DFT results

HSE06@PBE predicts that B₂AlP₂Sb [I4̄m2, No. 119] has a computed smallest direct gap of 0.866 eV. r2SCAN+D3(BJ) predicts that AlGaO₃ [R3m, No. 160] has a computed smallest direct gap of 2.569 eV. In the lab, AlGaO3 (alloy, R-3c) shows a band gap of 6.45 eV (film, XPS energy-loss onset). DFT-PBEsol predicts that rocksalt NaF [Fm3̄m, No. 225] (uniaxial strain ε = -2% along [110]) has a computed smallest direct gap of 6.196 eV. Experiment gives unstrained NaF (Fm-3m) a band gap of 11.0 eV. DFT-r2SCAN gives BeBa₂N₂ [I4/mmm, No. 139] a computed smallest direct gap of 1.133 eV. WC predicts that rocksalt NaBr ((111)-plane biaxial strain: +2%) has a computed smallest direct gap of 3.891 eV. As measured, unstrained NaBr (NaCl structure, Fm-3m) has a band gap of 7.5 eV. DFT-r2SCAN predicts that vacancy-ordered double perovskite Cs2SnBr6 [Fm-3m] has a computed smallest direct gap of 1.818 eV. HSE06@PBE gives CaF₂ [Fm3̄m, No. 225] ((111)-plane biaxial strain: +2%) a computed smallest direct gap of 9.633 eV. As measured, unstrained CaF2 (fluorite, Fm-3m) has a smallest direct gap of 11.7 eV (single crystal, Γ15-Γ1 interband transition, above exciton peak, reflection spectra). r2SCAN+rVV10 gives hexagonal LiO [P63/mmc] a computed smallest direct gap of 2.749 eV. As measured, it has an optical gap of 3.0 eV (powder, 295 K, UV/Vis diffuse reflectance). DFT-PBEsol gives B₂NP [P3m1, No. 156] (uniaxial strain ε = +1.6% along [11̄00]) (remark: doubtful: the gap is so narrow that the bands may be crossed or inverted) a computed smallest direct gap of 0.731 eV. HSE06@PBE gives defect chalcopyrite Ga₂HgTe₄ [I4̄, No. 82] a computed smallest direct gap of 1.455 eV. RPBE+D3(BJ) predicts that AlN has a computed smallest direct gap of 4.486 eV. In experiments on it, the band gap is 6.1 eV. HSE06@PBE predicts that spinel Al₂CdO₄ [Fd3̄m, No. 227] has a computed smallest direct gap of 4.407 eV. DFT-HSE06 gives Al3BN2P2 [P-4m2] (+2.4% uniaxial strain along [001]) a computed smallest direct gap of 1.094 eV. DFT-PBEsol gives GaYN2 [P-4m2] a computed smallest direct gap of 1.753 eV. PW91 predicts that hexagonal La₂O₃ [P3̄m1, No. 164] has a computed smallest direct gap of 3.991 eV. When La2O3 (C-form, Ia-3) is measured, the optical gap is 5.6 eV (film, onset of strong absorption, UV absorption edge). GW (G₀W₀@PBE) predicts that CaC₂ [I4/mmm, No. 139] (at 15 gigapascals) has a computed smallest direct gap of 3.350 eV. PBE0@PBE predicts that SrBi2O6 [P-31m] has a computed smallest direct gap of 3.600 eV. HSE06@PBE gives InLiO₂ [I4₁/amd, No. 141] a computed smallest direct gap of 4.011 eV. DFT-HSE06 predicts that SiGe [Pmma, No. 51] ((001)-plane biaxial strain: -0.5%) has a computed smallest direct gap of 1.214 eV. PBE0 gives LiF [Fm-3m] (at 15 GPa) a computed smallest direct gap of 13.90 eV. In experiments on LiF (rock salt, Fm-3m) at ambient pressure, the band gap is 13.7 eV (mostly low-temperature values). HSE06@PBE gives zincblende ZnO (uniaxial strain ε = -1.2% along [110]) a computed smallest direct gap of 2.441 eV. When unstrained ZnO (zinc blende, F-43m) is measured, the band gap is 3.27 eV. revPBE gives Al₂AsSb [P4̄m2, No. 115] ((001)-plane biaxial strain: -2%) a computed smallest direct gap of 0.802 eV. DFT (LDA) gives TiBaF₆ [R3̄m, No. 166] a computed smallest direct gap of 4.555 eV. GW (G₀W₀@PBE) gives GaAlN2 [P3m1] (+3% biaxial strain in the (0001) plane, other dimensions held) a computed smallest direct gap of 3.753 eV.